- ScHfGe4 (Amm2, orthorhombic): r²SCAN with the coupling to phonons electronic heat capacity coefficient γ_el (r2SCAN functional) 4.78 mJ/(mol K²)
- DyAgTe2 (P-421m): HSEsol (remark: 4f levels left out) theoretical band gap 1.42 eV
- Nb4GaC2 (P63/mmc, hexagonal), spin-orbit: if heavy: phonons alone in r²SCAN, at 300 K r2SCAN electron-phonon resistivity at 300 K, SOC-corrected where applicable 20.89 μΩ·cm, electron MFP at 300 K (r²SCAN, incl. SOC correction if any) 11.6 nm
- Sr4IrO6 (R-3c, rhombohedral): r2SCAN atomic volume 14.8 Å³ per atom [experiment: volume = 14.79 Å³/atom (diffraction)]